Calculations on SnSi₇C₈ (space group P3m1) with DFT (r2SCAN) yield a harmonic average of the effective mass of holes over crystal directions of 0.597 mₑ.
Calculations on BSb (space group F-43m) with DFT-LDA yield a harmonic average of the effective mass of holes over crystal directions of 0.210 mₑ.
With DFT (PBEsol), we obtain for KLaTi₂O₆ (space group Pmm2) (remark: doubtful) a harmonic average of the effective mass of holes over crystal directions of 1.185 mₑ.
With DFT (PBE), we obtain for BaNbAsO₆ (space group P312) a harmonic average of the effective mass of holes over crystal directions of 1.589 mₑ, an arithmetic mean of the Voigt and Reuss shear moduli of 37.91 GPa, a polycrystalline Young's modulus (Hill) of 100.2 GPa, a single-crystal elastic constant C11 of 200.4 GPa and a single-crystal elastic constant C12 of 105.0 GPa.
Calculations on CsLiClBr (space group R3m) (at 1.5 GPa) with WC (remark: doubtful) yield a harmonic average of the effective mass of holes over crystal directions of 1.177 mₑ.
With DFT-LDA, we obtain for Cd₂ZnTe₃ (space group Imm2) a harmonic average of the effective mass of holes over crystal directions of 0.162 mₑ.
With DFT (PBE), we obtain for SrHfSe₃ (space group Pm-3m) (remark: doubtful: the gap is so narrow that the bands may be inverted) a harmonic average of the effective mass of holes over crystal directions of 0.469 mₑ.
Calculations on Ba2SrZr3O9 (space group Cmmm) with DFT (PBE) (remark: doubtful) yield a harmonic average of the effective mass of holes over crystal directions of 1.228 mₑ.
Calculations on rock-salt NaBr (space group Fm-3m) with optB88-vdW yield a harmonic average of the effective mass of holes over crystal directions of 1.003 mₑ, an arithmetic mean of the Voigt and Reuss shear moduli of 13.04 GPa, a polycrystalline Young's modulus (Hill) of 32.82 GPa, a single-crystal elastic constant C11 of 48.62 GPa and a single-crystal elastic constant C12 of 9.57 GPa. Experiment gives it a shear modulus of 11.41 GPa (rock salt, 300 K, Hill average of single-crystal constants, ultrasonic pulse), a Young's modulus of 28 GPa (cubic, 293 K, polycrystal average from single-crystal data), a C11 of 48 GPa (4.2 K) and a C12 of 10.01 GPa (300 K).
Calculations on Mg₇ZnO₈ (space group P2/m) (+3.6% shear strain between [100] and [010]) with mBJ (remark: doubtful) yield a harmonic average of the effective mass of holes over crystal directions of 2.622 mₑ.
Calculations on Y₂Sc₂AlInN₆ (space group P2/m) (-3% biaxial strain in the (001) plane) with DFT (PBEsol) (remark: doubtful) yield a harmonic average of the effective mass of holes over crystal directions of 0.457 mₑ.
With PBE+D3(BJ), we obtain for CaSbSe3 (space group R-3) a harmonic average of the effective mass of holes over crystal directions of 1.121 mₑ.
Calculations on W₃MoS₈ (space group P-6m2) (+0.75% biaxial strain in the (0001) plane) with PBE+D3(BJ) yield a harmonic average of the effective mass of holes over crystal directions of 0.643 mₑ, a strain energy of 1.660 meV/atom and an average in-plane stress (σ_xx + σ_yy)/2 (tensile > 0) of 2.178 GPa.
Calculations on BrF₃ (space group Cmc2₁) with PBE+D3 yield a harmonic average of the effective mass of holes over crystal directions of 2.090 mₑ.
Calculations on LiBiTi₂O₆ (space group R3) (-1% biaxial strain in the (0001) plane) with DFT (PBEsol) (remark: doubtful) yield a harmonic average of the effective mass of holes over crystal directions of 1.916 mₑ.
With DFT (r2SCAN), we obtain for tetragonal BiOI a harmonic average of the effective mass of holes over crystal directions of 0.630 mₑ.
Calculations on K₂PO₃F (space group Pnma) with DFT (r2SCAN) (remark: doubtful) yield a harmonic average of the effective mass of holes over crystal directions of 3.451 mₑ.
With WC, we obtain for Y2ScInN4 (space group R3m) a harmonic average of the effective mass of holes over crystal directions of 0.423 mₑ.
Calculations on Ba₂SnTiO₆ (space group P4/mmm) with DFT-LDA yield a harmonic average of the effective mass of holes over crystal directions of 1.280 mₑ.
With LAK, we obtain for KScHf₂O₆ (space group Pmm2) (on the lattice of KScTi2O6) (remark: doubtful) a harmonic average of the effective mass of holes over crystal directions of 2.187 mₑ.
With DFT (PBEsol), we obtain for a sheet of Sb2S3 a harmonic average of the effective mass of holes over crystal directions of 2.207 mₑ.
With DFT (PBE), we obtain for tetragonal BaO2 (space group I4/mmm) (+1.8% shear strain between [001] and [100]) a harmonic average of the effective mass of holes over crystal directions of 2.912 mₑ, a strain energy of 0.462 meV/atom and a shear stress of 0.521 GPa.
Calculations on Li2TaNbO6 (space group R-3) with DFT (PBE) yield a harmonic average of the effective mass of holes over crystal directions of 1.843 mₑ.
With DFT-LDA, we obtain for α-GaPO₄ (+2.4% biaxial strain in the (0001) plane, other dimensions held) (remark: doubtful) a harmonic average of the effective mass of holes over crystal directions of 5.186 mₑ.